Simulation summary

AuAlI4 in R-3m by PBE+D3(BJ) => atomic volume 31 Å³/atom
ordered In0.75Ga0.25Sb0.5As0.5 in R3m by DFT-PBE => atomic volume 31 Å³/atom
ordered Sn0.5Si0.5C in P-4m2, +1% (100) biaxial strain by PET-OMat-S (machine-learned potential) => atomic volume 13 Å³/atom
PdCo2RuGe2 in P-6m2 by PET-OMat-S (machine-learned potential) => atomic volume 13 Å³/atom
Ga3AlPAs3 in Amm2, -1.6% uniaxial strain along [010] by GFN1-xTB (tight binding) => atomic volume 23 Å³/atom
TaWC2 in P4/mmm by DFT-r2SCAN => atomic volume 11 Å³/atom
B20 RuSi, +3% uniaxial deformation along [111] by DFT-PBE => atomic volume 13 Å³/atom
Nd2O2S in P-3m1 by SevenNet-0 (machine-learned potential) => atomic volume 19 Å³/atom [experimental value: volume 18.31 Å³/atom (diffraction)]
cubic Laves phase ScCo2 by DFT-r2SCAN (remark: doubtful) => atomic volume 14 Å³/atom [experimental value: volume 13.63 Å³/atom (diffraction)]
LaAl6 in P4/nbm by MACE-MPA-0 (machine-learned potential) => atomic volume 20 Å³/atom
Nb2WCN2 in I4mm by DFT-PBEsol => atomic volume 11 Å³/atom
La2FeGaO6 in P4/mmm by MACE-MPA-0 (machine-learned potential) => atomic volume 12 Å³/atom
GeBiSb3Te7 in P3m1, -2.4% uniaxial strain along [1-100] by rev-vdW-DF2 => atomic volume 32 Å³/atom
MgNb3 in Pm-3n, +2% (001) biaxial strain by PET-OMat-S (machine-learned potential) => atomic volume 19 Å³/atom
ordered SnS0.5Se0.25Te0.25 in C2/m, +1% (100) biaxial strain by optB88-vdW => atomic volume 28 Å³/atom
TiCoNiSi3 in R3m, -2% (0001) biaxial strain by DFT-PBE => atomic volume 14 Å³/atom
PbCdSeTe in R3m, -0.5% biaxial strain in the (0001) plane by DFT-PBE => atomic volume 29 Å³/atom
ZrGeSi2O8 in I-4, -0.75% biaxial strain in the (001) plane by SevenNet-0+D3(BJ) (machine-learned potential) => atomic volume 9 Å³/atom
α-cristobalite SiO2 in P43212 by Vashishta (force field) => atomic volume 14 Å³/atom [experimental value: volume 14.27 Å³/atom (diffraction)]
C15 HfV2 in Fd-3m by PET-OMat-S (machine-learned potential) => atomic volume 16 Å³/atom [experimental value: volume 16.54 Å³/atom (diffraction)]
L12 ScIr3 in Pm-3m by DFT-PBEsol => atomic volume 15 Å³/atom
GeBiSbTe4 in R3m, +2% (0001) biaxial strain by rVV10 => atomic volume 34 Å³/atom
TiCoGa5 in P4/mmm by rev-vdW-DF2 => atomic volume 15 Å³/atom
Mo7CrN8 in P3m1, +2.4% (0001) biaxial strain by BLYP => atomic volume 11 Å³/atom